Calculated properties

* hexagonal Ca2Li3N3Zn (P-6m2, No. 187): DFT-r2SCAN total magnetic moment per atom 0.00 Bohr magnetons per atom
* monoclinic (C4H8Se2)(C2I2) (C2/m, No. 12): r2SCAN+D4 total magnetic moment per atom 0.00 Bohr magnetons per atom
* orthorhombic BrNU (Cmme, No. 67): r2SCAN+rVV10 cell volume per atom 20.9 Å3/atom; vs lab value: BrNU (P4/nmm): volume = 20.61 Å³/atom (diffraction)
* tetragonal AgF2K (I4_1/amd, No. 141): DFT-HSE06 calculated bandgap energy 3.40 eV
* triclinic Fe5O12Sc3 (P1, No. 1): DFT-PBE total magnetic moment per atom 0.75 Bohr magnetons per atom
* orthorhombic As8Fe7Zn (Pbam, No. 55): DFT-r2SCAN mass density 7.06 g/cc, formation energy ΔEcp relative to the most competing phases 89 meV atom⁻¹, E_coh 3.60 eV per atom, density of states at the Fermi level 0.53 per eV per atom
* double perovskite Cl6Cs2InSb: DFT-HSE06 calculated bandgap energy 0.74 eV
* monoclinic CsO4PbTa (Cm, No. 8): DFT-r2SCAN clamped-ion permittivity ε∞ computed with the r2SCAN functional 4.24
* trigonal ClCsO4 (P-3m1, No. 164): DFT-r2SCAN E_f -0.71 eV per atom; vs lab value: ClCsO4 (Pnma): formation enthalpy = -0.7509 eV/atom (298 K)
* monoclinic AlO6Sr2U (P2_1/c, No. 14): DFT-r2SCAN (remark: the magnetic order is undecided) highest magnetic moment on any atom 0.87 Bohr magnetons, net magnetization 0.00 T, FM stabilisation energy against the most favourable competing order 0.0 meV per magnetic atom
* Ba2WCu2P4 (P42/nnm): DFT-r2SCAN calculated bandgap energy 0.00 eV
* CaMoF6 (Fm-3m): DFT-HSE06 E_f -3.21 eV per atom